DFT results

trigonal WMoS3Se in P3m1 was studied in HSE06+D3(BJ), where its theoretical band gap equals 1.08 eV. BiScO3 in R3c was studied in PBEsol, where its energy of formation equals -2.43 eV/atom. Within vdW-DF3-opt2, Zn4S2SeTe in R3m is found to have a volume of 22.5 Å³/atom. Within HSE03, tetragonal Pd4AgAl5 in P4/mmm is found to have a density of states within about 0.2 eV of the Fermi level of 0.266 states/eV per atom. InCl2I in C2/m was studied in HSE06+D3, where its volume equals 38.8 Å³/atom. orthorhombic Ba3Sr4O7 in Immm (-1.2% [001] uniaxial strain) was studied in PBEsol (remark: without LO-TO splitting), where its top optical phonon equals 435 cm-1. trigonal TiTaCN in P31m was studied in r²SCAN, where its energy of formation equals -0.84 eV/atom. D1a WNi4 (-2.4% [110] uniaxial strain) was studied in MEAM (force field), where its volume equals 11.6 Å³/atom. Measurements on unstrained WNi4 (I4/m) find a volume of 11.67 Å³/atom (diffraction). chalcopyrite copper gallium telluride (+1% [100] uniaxial strain) was studied in PET-OMat-S (machine-learned potential), where its energy relative to the unstrained cell equals 0.369 meV/atom and its uniaxial stress, positive in tension equals 0.420 GPa. orthorhombic WNbC2 in Pmm2 was studied in r2SCAN-L, where its energy of formation equals -0.21 eV/atom. Within PET-OMAD-S (machine-learned potential), Mg2CuAlSe4 in I-42m is found to have a volume of 23.6 Å³/atom. Within HSE06, Al2InGaPSb3 in Amm2 is found to have an energy of mixing from In3GaPSb3 and Al3GaPSb3 in the Amm2 structure of 22.11 meV/atom. Within LAK, Mg6AlGe in P4/mmm is found to have a density of states within about 0.2 eV of the Fermi level of 0.393 states/eV per atom. Within r²SCAN, monoclinic SrAs2 in P2_1/m is found to have a density of states within about 0.2 eV of the Fermi level of 0.071 states/eV per atom. Within r²SCAN, trigonal MgYCu2Si2 in P-3m1 (using the MgYPt2Si2 cell parameters) is found to have a phonon-limited resistivity at 300 K of 26.9 μΩ cm. orthorhombic Zr2HfN3 in Immm was studied in LDA (VWN), where its density of states within about 0.2 eV of the Fermi level equals 0.326 states/eV per atom.